First-principles data

compound; symmetry; method; V(300 K) from an ML potential including phonons [Å³ per atom]; lab value
BaTc4Sb12; Im-3; a learned potential, at 300 K with vibrations, on a structure that the potential relaxed and DFT didn't; 24.78; -
Er2 Ge6 Ni1; #38; a learned potential, at 300 K with vibrations, on a structure that the potential relaxed and DFT didn't; 18.76; -
skutterudite BaRu4Sb12; -; a learned potential, at 300 K with vibrations, on a structure that the potential relaxed and DFT didn't; 23.87; -
Au4 Ba1 Si1; #191; a learned potential, at 300 K with vibrations, on a structure that the potential relaxed and DFT didn't; 21.24; -
Cr2AlC MAX phase; P63/mmc; a learned potential, at 300 K with vibrations, on a structure that the potential relaxed and DFT didn't; 11.23; -
Lu2ScPd3As3; Amm2; a learned potential, at 300 K with vibrations, on a structure that the potential relaxed and DFT didn't; 17.86; -
B2 C2 La1; #127; a learned potential, at 300 K with vibrations, on a structure that the potential relaxed and DFT didn't; 11.54; volume = 11.55 Å³/atom (diffraction)
Au1 Na1 Sn1; #62; a learned potential, at 300 K with vibrations, on a structure that the potential relaxed and DFT didn't; 22.90; volume = 22.83 Å³/atom (diffraction)